Calculated properties

At the EAM (force field) level, TaAu (P4/nmm) (+2.4% uniaxial strain along [100]) (remark: without LO-TO splitting) shows a top zone-centre optical mode of 138 cm^-1.

At the PET-OMAD-S+D3(BJ) (machine-learned potential) level, kesterite ZnCu2GeS4 ((100) in-plane biaxial strain of +3%) (remark: without LO-TO splitting) shows a top zone-centre optical mode of 366 cm^-1.

According to PET-OMAD-S (machine-learned potential), TiAl3-type InPd3 (biaxially strained by +2% in the (110) plane, cell otherwise fixed) (remark: without LO-TO splitting) has a top zone-centre optical mode of 181 cm^-1.

At the PET-OMAD-S (machine-learned potential) level, CdNbPt2 (P4/mmm) (remark: without LO-TO splitting) shows a top zone-centre optical mode of 216 cm^-1.

According to rev-vdW-DF2, BN (P-6m2, hexagonal) ([1-100] axis strained uniaxially by -1.5%) (remark: without LO-TO splitting) has a top zone-centre optical mode of 1387 cm^-1. When unstrained BN (hexagonal, AA' stacking, P63/mmc) is measured, the highest zone-centre phonon is 1366 cm⁻¹ (Raman spectroscopy).

At the HSE06 level, Ag3Li (Pm-3m, cubic) (fixed PtAg3 cell) (remark: without LO-TO splitting) shows a top zone-centre optical mode of 290 cm^-1.

At the r2SCAN+D3(BJ) level, CH5NO2 (Pc, monoclinic) (under 2 GPa) (remark: without LO-TO splitting) shows a top zone-centre optical mode of 3286 cm^-1.

According to PET-OMAD-S (machine-learned potential), PbSiS2Se2 (C2, monoclinic) (remark: without LO-TO splitting) has a top zone-centre optical mode of 523 cm^-1.